[LDA] CaCl2, sheet, -3% uniaxial strain in its plane, at right angles to a shortest lattice vector: E_vac − E_VBM = 8.24 eV
[rev-vdW-DF2] β-CoH2O2: lowest optical phonon frequency at Γ (imaginary shown as negative) = 305.2 1/cm
[LAK] Y3Sc2InN6 (P2/m) (remark: doubtful: it includes the strain energy of another functional's geometry): formation energy per atom = -1.57 eV per atom
[LDA] Cl4CuIn (P2/m, No. 10), at 8 GPa: volume per atom = 18.0 Å³ per atom
[PBEsol] Au6GaSb (Pmm2, No. 25): density of states within about 0.2 eV of the Fermi energy = 0.320 states/eV per atom
[PBE] Ta3Te8V (P3m1, No. 156): net magnetization = 0.07 Bohr magnetons per atom
[PBE] P2Sc3 (P4/m, No. 83), -1% biaxial strain in the (001) plane: unit-cell parameter a = 10.01 angstrom, lattice constant c = 3.790 angstrom, ρ_calc = 3.445 g/cm³, mean nearest-neighbour (NN) spacing = 2.605 angstrom, shortest Sc–neighbor distance in the first coordination shell = 2.547 angstrom, longest Sc bond length in the first coordination shell = 3.039 angstrom
[PBEsol] wurtzite AsGa, on the lattice of AlAs: mean nearest-neighbour (NN) spacing = 2.457 angstrom, mean Ga-site bond distance (CN = 4) = 2.459 angstrom
[PBEsol] FeNiPdPt (Pmmm, No. 47): net magnetization = 1.15 Bohr magnetons per atom
[PBEsol] PbRuO3 (I4/mcm): density of states within about 0.4 eV of the Fermi energy = 0.622 states/eV per atom, spin polarization around the Fermi energy = -23.39 %, highest spin magnetic moment among all atomic sites = 0.895 μB
[PBEsol] Pb2Rh3S2 (R-3m, No. 166), +2% biaxial strain in the (0001) plane: unit-cell parameter a = 5.827 angstrom, lattice constant c = 13.58 angstrom, ρ_calc = 9.820 g/cm³, mean nearest-neighbour (NN) spacing = 2.469 angstrom, shortest Rh–neighbor distance in the first coordination shell = 2.310 angstrom, longest Rh bond length in the first coordination shell = 2.310 angstrom; vs expt.: unstrained Pb2Rh3S2 (rhodplumsite, R-3m): a = 5.73 Å; unstrained Pb2Rh3S2 (rhombohedral, R-3m): density = 10.01 g/cm³ (directly measured)
[LDA] MgCd2Zn3Se6 (P31m), -1.2% uniaxial strain along [1-100]: computed electronic band gap = 0.95 eV
[SCAN] Cl3CsPb (Pm-3m, No. 221), on the lattice of CsHgCl3: polycrystalline shear modulus in the Voigt-Reuss-Hill approximation = 16.11 GPa, isotropic Young's modulus in the Voigt–Reuss–Hill (VRH) scheme = 44.29 GPa, elastic constant C11 = 134.6 GPa, elastic constant C12 = 21.04 GPa, elastic constant C44 = 4.35 GPa; vs expt.: unstrained Cl3CsPb (Pm-3m): C44 = 5.04 GPa (by ultrasound); unstrained Cl3CsPb (cubic perovskite, Pm-3m): shear modulus = 5.67 GPa (single crystal, 323 K, isotropic Hill average from single-crystal elastic constants, ultrasonic pulse)
[GFN1-xTB (tight binding)] Ga2AlAs3 (P3m1), -1.6% biaxial strain in the (10-10) plane: volume per atom = 22.8 Å³ per atom
[TPSS] Hf3S2Se3Te (P3m1, No. 156), +2.4% biaxial strain in the (0001) plane: density of states within about 0.2 eV of the Fermi energy = 0.094 states/eV per atom
[HSE06@PBE] ordered Mg0.5Zn0.5O (P3m1, No. 156), -1.2% biaxial strain in the (0001) plane: computed smallest direct gap = 3.102 eV; vs expt.: Mg0.5Zn0.5O (alloy, P63mc): band gap = 4.5 eV (film)